{"formula": "monoclinic Ca₂MnN₂", "sg": "C2/m", "xc": "GGA-PBEsol", "average volume per atom [A^3/atom]": 14.9}
{"formula": "cubic TiRh₂In", "sg": "Fm3̄m", "xc": "CHGNet 0.3.0 (machine-learned potential)", "average volume per atom [A^3/atom]": 15.9}
{"formula": "rhombohedral BaSrPdGa", "sg": "R3m", "case": "under 2 GPa", "xc": "HSE06", "average volume per atom [A^3/atom]": 33.8}
{"formula": "Al2HfO5", "sg": "Cmcm", "xc": "HSE06", "average volume per atom [A^3/atom]": 11.0}
{"formula": "CaYAgSSe2", "sg": "Cmcm", "xc": "GGA-PBEsol", "average volume per atom [A^3/atom]": 22.4}
{"formula": "rhombohedral MgCd₃STe₃", "sg": "R3m", "xc": "GGA-PBEsol", "average volume per atom [A^3/atom]": 31.4}
{"formula": "fluorite-type PtSn₂", "xc": "r²SCAN", "average volume per atom [A^3/atom]": 22.7, "observed": "volume = 22.25 Å³/atom (diffraction)"}
{"formula": "tetragonal AuInSn", "sg": "P4/nmm", "xc": "PET-OMAD-S (machine-learned potential)", "average volume per atom [A^3/atom]": 22.5}
{"formula": "RbK2NaBr4", "sg": "P2/m", "case": "-1.5% biaxial strain in the (001) plane", "xc": "MACE-MPA-0 (machine-learned potential)", "average volume per atom [A^3/atom]": 35.9}
{"formula": "rhombohedral Sn₂O₃", "sg": "R3̄", "xc": "r²SCAN", "average volume per atom [A^3/atom]": 17.7}
{"formula": "rhombohedral PdAu₂Sn₄", "sg": "R3̄m", "case": "[0001] axis strained uniaxially by +1%", "xc": "HISS+SOC", "average volume per atom [A^3/atom]": 22.6}
{"formula": "monoclinic GaBrI₂", "sg": "C2/m", "case": "under 3 GPa", "xc": "HSE06+D3", "average volume per atom [A^3/atom]": 33.8}
{"formula": "trigonal GeSi₃", "sg": "P3m1", "case": "-1.2% isotropic strain within the (0001) plane", "xc": "mBEEF", "average volume per atom [A^3/atom]": 20.0}
{"formula": "monoclinic Cu₂CdSnSSe₃", "sg": "Cm", "xc": "HSE06", "average volume per atom [A^3/atom]": 24.0}
{"formula": "orthorhombic Mg₃HgS₄", "sg": "Cmmm", "xc": "GGA-PBEsol", "average volume per atom [A^3/atom]": 18.3}
{"formula": "orthorhombic SrZn₂GaSn", "sg": "Imm2", "xc": "HSE06", "average volume per atom [A^3/atom]": 22.5}